formula; space group; case; experiment; functional; remark; result
trigonal Ta2Se3S; P3m1; -; -; LDA; doubtful: it includes the strain energy of another functional's geometry; ΔH_f -0.91 eV atom⁻¹
YLuO3; P3m1; -; -; PBEsol; -; "calculated largest gap near E_F 3.878 eV; calculated E_LUMO − E_HOMO 3.878 eV"
4H-silver; -; -; volume = 18.04 Å³/atom (diffraction); EAM (force field); -; volume per atom 17.1 Å³/atom
trigonal ZnMgSe2; P3m1; neutral V_Mg center (site 3 of 3), 36-atom cell; -; HSEsol; doubtful: the moment doesn't fit the electron count, so bands are partly filled on this k-mesh; "calculated largest gap near E_F 1.862 eV; calculated E_LUMO − E_HOMO 0.000 eV; net spin magnetic moment per cell 1 μB; largest single-site spin moment (m_max) 0.408 μB"